Formula; Symmetry; Case; Functional; Remark; Result; experimental value
Ga₂InN₃; P3m1; -; PET-OMat-S (machine-learned potential); -; E_form -0.3 eV per atom; -
NiFeB₂; P2₁/c; -; PBEsol; -; E_form -0.4 eV per atom; -
cubic perovskite PbSnO3; Pm-3m; -; r2SCAN; -; average electron effective mass 0.27 m_e; -
In₂Ga₂Sr; Imm2; -1.6% (010) biaxial strain; PBE; -; "lattice parameter a 4.520 Å; b lattice parameter 4.964 Å; unit-cell edge length c 11.44 Å; ρ_calc 5.907 g/cm3; average nearest-neighbor distance 2.858 Å; minimum distance from In to its nearest neighbors 2.660 Å"; -
α-silicon nitride; -; -1.5% (112̄0) biaxial strain; PBEsol; -; theoretical minimum direct band gap 4.426 eV; unstrained Si3N4 (P31c): optical gap = 5.6 eV (powder, diffuse reflectance edge)
AgCo₃; Pmmm; +1.5% (001) biaxial strain; PBE; -; "DOS near E_F (about ±0.2 eV) 1.067 states/eV per atom; Fermi-surface average of v_F 2.865 10⁵ m/s; spin polarization P close to the Fermi level -71.55 %; largest local spin magnetic moment μ_spin 1.729 Bohr magnetons"; -
PbSiPAs; R3m; -; r2SCAN; -; "DOS near E_F (about ±0.2 eV) 0.294 states/eV per atom; Fermi-surface average of v_F 10.23 10⁵ m/s"; -
ZrPb₂GeO₆; Amm2; Amm2 site ordering, fraction of unlike pairs = 50%; LAK; doubtful: it includes the strain energy of another functional's geometry; E_form -2.2 eV per atom; -
ordered In₁.₅Al₀.₅BN₃; Cm; at the lattice parameters of Ga₃AlB₂N₆; HSE06; -; theoretical minimum direct band gap 2.197 eV; -
SnSi₂CGe₂; P3m1; -; rev-vdW-DF2; -; E_form 0.3 eV per atom; -
PdCo₂IrSi₄; Pm; -; MACE-MPA-0 (machine-learned potential); -; average volume per atom 13 A^3/atom; -
TaGaC₂; P6₃mc; -; PET-OMat-S (machine-learned potential); -; "elastic modulus C44 56.50 GPa; Poisson's ratio (Hill) 0.327; polycrystalline longitudinal sound velocity 5.246 km/s; polycrystalline transverse sound velocity 2.659 km/s; θ_D from the mean sound velocity 372.0 K"; -